PBE0 predicts that NiCdCl$_4$ in C2/m, #12 (+2.4% [010] uniaxial strain) has a net moment of 0.33 μB/atom.

PET-MAD-S 1.6 (machine-learned potential) gives InBSeF$_4$ in F$\bar{4}$3m, #216 (remark: without LO-TO splitting) a top optical phonon of 1046 cm-1.

SevenNet-l3i5 (machine-learned potential) gives InCu$_2$ScO$_4$ in P$\bar{3}$m1, #164 a bulk modulus of 126 GPa.

Experimentally, unstrained SiC (24-layer polytype, R3m) has a volume of 10.37 Å³/atom (diffraction). PBE gives 24R-SiC (+1.2% [1$\bar{1}$00] uniaxial strain) a volume of 10.6 Å³/atom.